Within a learned potential, harmonic, on a structure that the potential relaxed and DFT didn't, γ-Zn3(PO4)2 (P21/c) (element: Zn) is found to have a lowest optical phonon at Γ (negative if imaginary) by a learned potential of 73 cm⁻¹, a highest phonon at Γ without the LO shift by a learned potential of 1150 cm⁻¹, a lowest phonon among the waves that double the cell (negative if imaginary) by a learned potential of 40 cm⁻¹, a most imaginary phonon (negative, or 0 if there is none) by a learned potential of 0 cm⁻¹, a top of the phonon spectrum by a learned potential of 1212 cm⁻¹ and a mean phonon frequency by a learned potential of 467 cm⁻¹.

Within DFT-PBE, PdBi2 (I4/mmm, No. 139) (compare: structure) is found to have a volume in PBE of 25.49 Å³ per atom and a formation energy in PBE of -0.211 eV per atom. As measured, it has a volume of 24.46 Å³/atom (diffraction).